PBE run on Cu2GeTe3 [Imm2], (100)-plane biaxial strain: +1% finished: mean density of states in a window of roughly ±0.2 eV centred on EF = 0.179 states/eV per atom
PBE run on CoPtCu [P3m1], (0001)-plane biaxial strain: -0.8% finished: mean density of states in a window of roughly ±0.2 eV centred on EF = 0.907 states/eV per atom, average vF = 3.767 10⁵ m/s, spin polarization around the Fermi energy = -63.10 %, maximum spin magnetic moment on a single atom = 1.729 μB
PBEsol run on Ruddlesden-Popper Sr2MoO4, (001) plane strained biaxially by +3%, remaining dimensions unchanged finished: mean density of states in a window of roughly ±0.2 eV centred on EF = 0.495 states/eV per atom, direction-averaged in-plane stress σip (positive for tension) = 9.361 GPa
PBEsol run on Zr2V [P-6m2], in the Ti2V lattice finished: mean density of states in a window of roughly ±0.2 eV centred on EF = 1.087 states/eV per atom, average vF = 3.110 10⁵ m/s
PBE run on Bi3P [Cm] (remark: doubtful) finished: mean density of states in a window of roughly ±0.2 eV centred on EF = 0.065 states/eV per atom
PBE+D3(BJ) run on InAuO [Cmme], external pressure of 6 GPa finished: mean density of states in a window of roughly ±0.2 eV centred on EF = 0.117 states/eV per atom
PBE run on HgSnSeTe [P4/mmm], on the lattice of PbSnSeTe finished: mean density of states in a window of roughly ±0.2 eV centred on EF = 0.366 states/eV per atom, average vF = 5.818 10⁵ m/s
WC run on W3Mo2N5 [Cm] finished: mean density of states in a window of roughly ±0.2 eV centred on EF = 0.511 states/eV per atom
MS2 run on ZrTi3Si4 [Pm], external pressure of 8 GPa finished: mean density of states in a window of roughly ±0.2 eV centred on EF = 0.262 states/eV per atom
r2SCAN run on GdPtHgMg [F-43m], external pressure of 3 GPa finished: mean density of states in a window of roughly ±0.2 eV centred on EF = 0.531 states/eV per atom, spin polarization around the Fermi energy = -0.64 %, maximum spin magnetic moment on a single atom = 7.078 μB
LDA run on Ag2AuSn [F-43m] finished: mean density of states in a window of roughly ±0.2 eV centred on EF = 0.232 states/eV per atom, average vF = 10.37 10⁵ m/s
revTPSS run on Pr2CuO4 [I4/mmm] finished: mean density of states in a window of roughly ±0.2 eV centred on EF = 1.001 states/eV per atom, spin polarization around the Fermi energy = 92.56 %, maximum spin magnetic moment on a single atom = 1.703 μB [experimental value: ordered moment = 0.4 μB (for Cu, at a low temperature, by neutron scattering)]
PBE run on Pt [Fm-3m] finished: mean density of states in a window of roughly ±0.2 eV centred on EF = 1.905 states/eV per atom, average vF = 4.054 10⁵ m/s, Voigt–Reuss–Hill shear modulus = 63.67 GPa, aggregate Young's modulus Y (VRH) = 176.3 GPa, C11 = 311.5 GPa, C12 = 225.7 GPa [experimental value: shear modulus = 60.9 GPa (fcc, 298 K, annealed), Young's modulus = 168 GPa (293 K), C11 = 347 GPa (cubic, single crystal, 298 K), C12 = 254 GPa (fcc)]
PBE run on In3Al2NSb4 [R3m], in the In3Al2NAs4 lattice (remark: doubtful) finished: mean density of states in a window of roughly ±0.2 eV centred on EF = 0.120 states/eV per atom
WC run on Sr2TiNbO6 [P4/mmm], (100) plane strained biaxially by +1.6%, remaining dimensions unchanged finished: mean density of states in a window of roughly ±0.2 eV centred on EF = 0.207 states/eV per atom
PBE+D3(BJ) run on TaWS4 [P-6m2], (0001)-plane biaxial strain: +1% finished: mean density of states in a window of roughly ±0.2 eV centred on EF = 0.393 states/eV per atom
PBE run on CoNiGeSi [Pmn21], -2.4% biaxial strain in the (001) plane finished: mean density of states in a window of roughly ±0.2 eV centred on EF = 0.399 states/eV per atom, E_strain = 13.15 meV per atom, direction-averaged in-plane stress σip (positive for tension) = -6.975 GPa
PBE run on CuZnS2 [P3m1], (0001)-plane biaxial strain: +2% finished: mean density of states in a window of roughly ±0.2 eV centred on EF = 0.540 states/eV per atom, average vF = 3.478 10⁵ m/s, E_strain = 6.337 meV per atom, direction-averaged in-plane stress σip (positive for tension) = 2.640 GPa
PBE run on PdSb [F-43m] finished: mean density of states in a window of roughly ±0.2 eV centred on EF = 0.737 states/eV per atom
vdW-DF-cx run on BaMnGe [P4/nmm] finished: mean density of states in a window of roughly ±0.2 eV centred on EF = 0.476 states/eV per atom, maximum spin magnetic moment on a single atom = 3.622 μB [experimental value: ordered moment = 3.7 μB (powder, for Mn, neutron diffraction)]
PBEsol run on TbZn2Ga [Fm-3m] finished: mean density of states in a window of roughly ±0.2 eV centred on EF = 1.883 states/eV per atom, average vF = 1.326 10⁵ m/s, spin polarization around the Fermi energy = -80.25 %, maximum spin magnetic moment on a single atom = 5.661 μB
r2SCAN run on WMoGe2Si2 [Cm], (010)-plane biaxial strain: -1.2% finished: mean density of states in a window of roughly ±0.2 eV centred on EF = 0.090 states/eV per atom, E_strain = 6.303 meV per atom, direction-averaged in-plane stress σip (positive for tension) = -5.931 GPa
PBE run on Hg2AsF [P-6m2] finished: mean density of states in a window of roughly ±0.2 eV centred on EF = 0.279 states/eV per atom, average vF = 5.892 10⁵ m/s
PBEsol run on NaPdIn [F-43m], external pressure of 1.5 GPa finished: mean density of states in a window of roughly ±0.2 eV centred on EF = 0.378 states/eV per atom, average vF = 8.504 10⁵ m/s
PBE+D3(BJ) run on ZrPtSe4 [P-3m1] finished: mean density of states in a window of roughly ±0.2 eV centred on EF = 0.173 states/eV per atom
PBE run on Heusler MnFe2Al [Fm-3m] (remark: doubtful) finished: mean density of states in a window of roughly ±0.2 eV centred on EF = 0.406 states/eV per atom, spin polarization around the Fermi energy = 82.42 %
r2SCAN run on A15 Ti3Hg [Pm-3n] finished: mean density of states in a window of roughly ±0.2 eV centred on EF = 0.756 states/eV per atom
LDA run on SbVC2 [P63mc] finished: mean density of states in a window of roughly ±0.2 eV centred on EF = 0.553 states/eV per atom
PBEsol run on CoCuSn8 [C222], in the CoAuSn8 lattice finished: mean density of states in a window of roughly ±0.2 eV centred on EF = 0.448 states/eV per atom
LDA run on A15 Cr3Si, strained +4.5% in shear between [110] and [001] finished: mean density of states in a window of roughly ±0.2 eV centred on EF = 0.681 states/eV per atom
PBEsol run on PdNi6Al [P4/mmm], +0.8% biaxial strain in the (001) plane finished: mean density of states in a window of roughly ±0.2 eV centred on EF = 1.293 states/eV per atom, spin polarization around the Fermi energy = -58.80 %, maximum spin magnetic moment on a single atom = 0.518 μB, E_strain = 0.802 meV per atom, direction-averaged in-plane stress σip (positive for tension) = 1.704 GPa
LDA (VWN) run on MnS2 [R-3m], in the TaS2 lattice finished: mean density of states in a window of roughly ±0.2 eV centred on EF = 0.402 states/eV per atom, average vF = 1.968 10⁵ m/s, spin polarization around the Fermi energy = -15.37 %, maximum spin magnetic moment on a single atom = 2.764 μB [experimental value: unstrained MnS2 (pyrite, Pa-3): ordered moment = 5 μB (for Mn)]